Simulation summary

Calculations on cubic cesium tin chloride [Pm-3m, No. 221] with r2SCANh yield a calculated minimum vertical gap between the valence and conduction bands of 1.35 eV. As measured, CsSnCl3 (Pm-3m) has an optical gap of 2.83 eV (at room temperature, by diffuse reflectance, on a powder).
Calculations on GeP4Rb4Se12 [Pca21, No. 29] (structure relaxed with r2SCAN+rVV10) with HSE06 with spin-orbit coupling yield a calculated minimum vertical gap between the valence and conduction bands of 2.20 eV.
With LC-ωPBE, we obtain for rock-salt LaP [Fm-3m] (on the r2SCAN structure) a calculated minimum vertical gap between the valence and conduction bands of 4.64 eV.
Calculations on pyrite iron disulfide [Pa-3, No. 205] (structure from r2SCAN relaxation) with LC-ωPBE yield a calculated minimum vertical gap between the valence and conduction bands of 7.24 eV.
Calculations on BaGa4Se7 [Pc] (on the r2SCAN+rVV10 structure) with HSE06 with spin-orbit coupling yield a calculated minimum vertical gap between the valence and conduction bands of 2.51 eV. Experimentally, it has a band gap of 2.73 eV.
Calculations on tetragonal Ge3Ru2 with HSE yield a calculated minimum vertical gap between the valence and conduction bands of 0.77 eV. Experimentally, it has a band gap of 0.34 eV (tetragonal high-temperature phase, high-temperature phase, gap derived from resistivity, resistivity vs temperature).
With HISS, we obtain for rock salt lutetium nitride (structure from r2SCAN relaxation) a calculated minimum vertical gap between the valence and conduction bands of 2.13 eV. Experimentally, it has a smallest direct gap of 1.55 eV (optical absorption edge).
With GGA-PBEsol, we obtain for rock-salt MnO [Fm-3m] a calculated minimum vertical gap between the valence and conduction bands of 1.14 eV.
Calculations on Pd(IO3)2 [Pbca] with r2SCAN, corrected for spin-orbit coupling yield a calculated minimum vertical gap between the valence and conduction bands of 1.51 eV.
With B3LYP, we obtain for B12H10O24Zn [P21/c, No. 14] (structure relaxed with r2SCAN+rVV10) a calculated minimum vertical gap between the valence and conduction bands of 8.18 eV.
With HSE, we obtain for cesium chromate (Cs2CrO4) [Pnma, No. 62] a calculated minimum vertical gap between the valence and conduction bands of 4.80 eV.
Calculations on copper(I) azide (CuN3) [I41/a, No. 88] with B3LYP yield a calculated minimum vertical gap between the valence and conduction bands of 4.05 eV. When it is measured, the band gap is 4.17 eV.
Calculations on monoclinic chromium(II) sulfide with HSEsol yield a calculated minimum vertical gap between the valence and conduction bands of 1.84 eV.
Calculations on Fe2LuO4 [R-3m, No. 166] with r2SCANh yield a calculated minimum vertical gap between the valence and conduction bands of 1.19 eV. Experiment gives it a band gap of 0.5 eV (optical spectroscopy).
With PBE0, we obtain for Ba3Se7Th [Imm2, No. 44] a calculated minimum vertical gap between the valence and conduction bands of 2.58 eV.
With HSE, we obtain for RTA (rubidium titanyl arsenate) a calculated minimum vertical gap between the valence and conduction bands of 5.02 eV.
With G0W0 from HSE06, we obtain for O6RbScSe2 [P63mc, No. 186] (structure from r2SCAN relaxation) a calculated minimum vertical gap between the valence and conduction bands of 7.86 eV. Experimentally, O6RbScSe2 (P63mc) has an optical gap of 4.9 eV (298 K, UV-vis diffuse reflectance).
With HSEsol, we obtain for Be2SiO4 [R-3] a calculated minimum vertical gap between the valence and conduction bands of 7.94 eV. Measurements on it find a band gap of 8.5 eV (single crystal, 300 K, estimate from VUV reflection and luminescence excitation spectra).
Calculations on rock salt barium telluride with revTPSS yield a calculated minimum vertical gap between the valence and conduction bands of 2.04 eV.
Calculations on BaCu2GeS4 [P3121, No. 152] (structure from r2SCAN relaxation) with HSE06 with spin-orbit coupling yield a calculated minimum vertical gap between the valence and conduction bands of 2.38 eV. In experiments on it, the band gap is 2.49 eV (UV-vis diffuse reflectance).
With HSE, we obtain for ThOSe [P4/nmm] a calculated minimum vertical gap between the valence and conduction bands of 1.55 eV. As measured, it has a band gap of 1.65 eV (single crystal, single-crystal optical absorption).
With r2SCAN0, we obtain for kesterite-type CZTS a calculated minimum vertical gap between the valence and conduction bands of 2.41 eV.
With BLYP, we obtain for thallium cadmium sulfate (Tl2Cd2(SO4)3) [P213, No. 198] a calculated minimum vertical gap between the valence and conduction bands of 3.69 eV.
Calculations on InKS2 [C2/c, No. 15] (structure relaxed with r2SCAN+rVV10) with DD-r2SCANH with spin-orbit coupling yield a calculated minimum vertical gap between the valence and conduction bands of 4.16 eV.